{"formula": "tetragonal MnAg2K3F9", "sg": "No. 123", "xc": "PBE+U", "largest on-site spin moment [μ_B]": 4.430}
{"formula": "monoclinic VBrCl", "sg": "No. 8", "case": "1 GPa", "xc": "PBE+D3(BJ)", "remark": "doubtful: differences from other cells or methods may come from unequal k-meshes, smearings or other settings", "largest on-site spin moment [μ_B]": 2.301}
{"formula": "zinc-blende FeO", "sg": "F-43m", "case": "on the lattice of ZnO", "xc": "HSE06 hybrid DFT", "largest on-site spin moment [μ_B]": 3.802, "expt.": "FeO (Fm-3m): ordered moment = 4.03 μB (for Fe, for the composition Fe₀.₉₉O, at 8 K, by neutron diffraction, on a powder)"}
{"formula": "orthorhombic Hf2TiKO6", "sg": "No. 38", "xc": "revTPSS", "largest on-site spin moment [μ_B]": 0.880}
{"formula": "tetragonal NbRuSr2O6", "sg": "No. 87", "case": "-1.5% isotropic strain within the (001) plane", "xc": "HSE06 hybrid DFT", "largest on-site spin moment [μ_B]": 0.607}
{"formula": "monoclinic NiCaSi2O6", "sg": "No. 15", "case": "+1% uniaxial deformation along [001]", "xc": "DFT (PBE)", "largest on-site spin moment [μ_B]": 1.623, "strain energy [meV atom⁻¹]": 0.450, "stress along the uniaxial loading direction (positive for tension) [GPa]": 1.527}
{"formula": "triclinic ordered Na0.75Li0.25FeSe2", "sg": "No. 1", "xc": "r2SCAN meta-GGA", "largest on-site spin moment [μ_B]": 3.481}
{"formula": "cubic HgMn", "sg": "No. 221", "case": "constrained to the MnZn lattice", "xc": "DFT (PBEsol)", "largest on-site spin moment [μ_B]": 2.598}
{"formula": "monoclinic Nb3GdO9", "sg": "No. 12", "xc": "PBE+U", "largest on-site spin moment [μ_B]": 6.840}
{"formula": "monoclinic Zr2NiAgF11", "sg": "No. 12", "xc": "PBE+U", "largest on-site spin moment [μ_B]": 1.860}
{"formula": "Ca2TiRuO6", "sg": "I4/m", "case": "on the lattice of Sr2TiRuO6", "xc": "DFT (PBE)", "remark": "doubtful", "largest on-site spin moment [μ_B]": 1.078}
{"formula": "orthorhombic ZnGd3Ge2", "sg": "No. 62", "xc": "PBE+U", "largest on-site spin moment [μ_B]": 7.030}
{"formula": "Li2NiMn3O8", "sg": "R-3m", "case": "-1% biaxial strain in the (0001) plane", "xc": "r2SCAN meta-GGA", "remark": "not the ground state", "largest on-site spin moment [μ_B]": 2.556, "expt.": "LiNi0.5Mn1.5O4 (P4332): ordered moment = 2.8 μB (for Mn, at 5 K, by neutron diffraction, on a powder)"}
{"formula": "cubic MnKF3", "case": "-1% isotropic strain within the (001) plane", "xc": "BLYP", "largest on-site spin moment [μ_B]": 4.447, "expt.": "unstrained MnKF3 (perovskite, Pm-3m): ordered moment = 5.1 μB (for Mn, neutron diffraction)"}
{"formula": "triclinic CoY6Br10", "sg": "No. 2", "case": "-1% uniaxial deformation along [100]", "xc": "DFT (PBEsol)", "remark": "doubtful: the cells may differ in a second way, such as a distortion that only some of them made, so their differences needn't come from the stated change", "largest on-site spin moment [μ_B]": 0.067, "strain energy [meV atom⁻¹]": 1.000, "stress along the uniaxial loading direction (positive for tension) [GPa]": -0.453}
{"formula": "NiPS3", "sg": "C2/m", "case": "+2% biaxial strain in the (001) plane", "xc": "PBE+D3(BJ)", "largest on-site spin moment [μ_B]": 1.102, "strain energy [meV atom⁻¹]": 7.425, "average in-plane normal stress (+ tensile, − compressive) [GPa]": 3.435, "expt.": "unstrained NiPS3 (monoclinic layered honeycomb, C2/m): ordered moment = 1.05 μB (for Ni, quoted from earlier experiment)"}
{"formula": "hexagonal V7Ta3P6", "sg": "No. 189", "xc": "DFT (PBE)", "largest on-site spin moment [μ_B]": 0.000}
{"formula": "triclinic Mn7Ca2F18", "sg": "No. 2", "xc": "r2SCAN meta-GGA", "largest on-site spin moment [μ_B]": 4.620}
{"formula": "orthorhombic ordered MnSe0.25Te0.75", "sg": "No. 25", "case": "[100]–[001] shear strain: +1.8%", "xc": "vdW-DF-cx", "largest on-site spin moment [μ_B]": 3.819}
{"formula": "tetragonal Mn2La2O3Se2", "sg": "No. 139", "xc": "PBE+U", "largest on-site spin moment [μ_B]": 4.521, "expt.": "ordered moment = 4.5 μB (tetragonal layered, for Mn, neutron powder diffraction)"}
{"formula": "tetragonal NiCaAs", "sg": "No. 109", "xc": "DFT (PBE)", "largest on-site spin moment [μ_B]": 0.000}
{"formula": "monoclinic MnCl2", "sg": "No. 12", "xc": "PBE+D2", "largest on-site spin moment [μ_B]": 4.336}
{"formula": "AgAlV3O8", "sg": "Cm", "xc": "r2SCAN meta-GGA", "largest on-site spin moment [μ_B]": 1.190}
{"formula": "KMnAs", "sg": "P4/nmm", "xc": "DFT-LDA", "largest on-site spin moment [μ_B]": 3.925, "expt.": "ordered moment = 4.03 μB (powder, for Mn, 14 K, neutron diffraction)"}
{"formula": "hexagonal Mn2Rb2CsF9", "sg": "No. 194", "xc": "PBE+U", "largest on-site spin moment [μ_B]": 3.960}
{"formula": "MnFeP2Te6", "case": "sheet", "xc": "HSE06 hybrid DFT", "largest on-site spin moment [μ_B]": 4.221}
{"formula": "rhombohedral ordered MnZr0.5Ti0.5O3", "sg": "No. 146", "case": "+2.4% isotropic strain within the (0001) plane", "xc": "LDA+U", "remark": "not the ground state", "largest on-site spin moment [μ_B]": 4.592}
{"formula": "orthorhombic Mn3O2F4", "sg": "No. 31", "xc": "DFT (PBE)", "largest on-site spin moment [μ_B]": 4.187}
{"formula": "orthorhombic Nb2FeCdO7", "sg": "No. 46", "xc": "r2SCAN meta-GGA", "largest on-site spin moment [μ_B]": 3.660}
{"formula": "tetragonal MnCuSb", "sg": "No. 119", "xc": "rev-vdW-DF2", "largest on-site spin moment [μ_B]": 3.871, "expt.": "MnCuSb (F-43m): ordered moment = 3.4 μB (for Mn, 10 K, time-of-flight neutron powder diffraction refinement)"}
{"formula": "monoclinic GaFe2InO5", "sg": "No. 15", "xc": "PBE+U", "largest on-site spin moment [μ_B]": 3.730}
{"formula": "cubic Ni4Mg8B", "sg": "No. 227", "xc": "DFT (PBE)", "largest on-site spin moment [μ_B]": 0.000}